First-principles data

formula  space group  case  method  remark  result  experiment
TaPtS4  P2/m, no. 10  -  LDA  -  average volume per atom 18.4 Å³ per atom  -
Ti2GaAl  Cmmm, no. 65  -  PBE  without LO-TO splitting  highest optical phonon frequency at Γ 331 cm⁻¹  -
Fe6Co  C2/m, no. 12  +1.6% biaxial strain parallel to (001)  PET-OMat-S (machine-learned potential)  -  average volume per atom 11.8 Å³ per atom  -
Ag4OI2  I4/mmm  -  PBEsol  -  lowest optical-branch frequency at the BZ center (negative for an imaginary mode) -40.37 cm⁻¹  -
GeBi2Se2Te2  Imm2, no. 44  at a pressure of 2 GPa  PET-MAD-S 1.6 (machine-learned potential)  -  average volume per atom 30.2 Å³ per atom  -
HfO2  -  freestanding sheet  PBE  -  valence band maximum below the vacuum level 6.67 eV  -
Sn2ZrS5Se  P3m1, no. 156  -  rev-vdW-DF2  -  conduction-band effective mass 0.57 m_e  -
tetragonal K2SnCl6  P4/mnc  +1.5% uniaxial strain along [001]  LDA  -  conduction-band effective mass 0.56 m_e  -
SiGe  P3m1, no. 156  -  PET-OMAD-S (machine-learned potential)  -  average volume per atom 21.2 Å³ per atom  -
SnSi3C4  Amm2  -0.8% uniaxial strain along [100]  r2SCAN  -  average volume per atom 11.6 Å³ per atom  -
FePtPdNi  Pmm2, no. 25  -  PBE  -  electronic density of states near the Fermi level (within about 0.4 eV) 0.926 states/eV per atom; spin polarization near EF -53.45 %; maximum site-projected spin moment 3.228 μ_B  -
CuAu-ordered InGaP2  P-4m2  -0.75% uniaxial strain along [110]  HSE06@PBE  -  calculated Eg 1.74 eV  unstrained InGaP2 (alloy, F-43m): band gap 1.9 eV (295 K)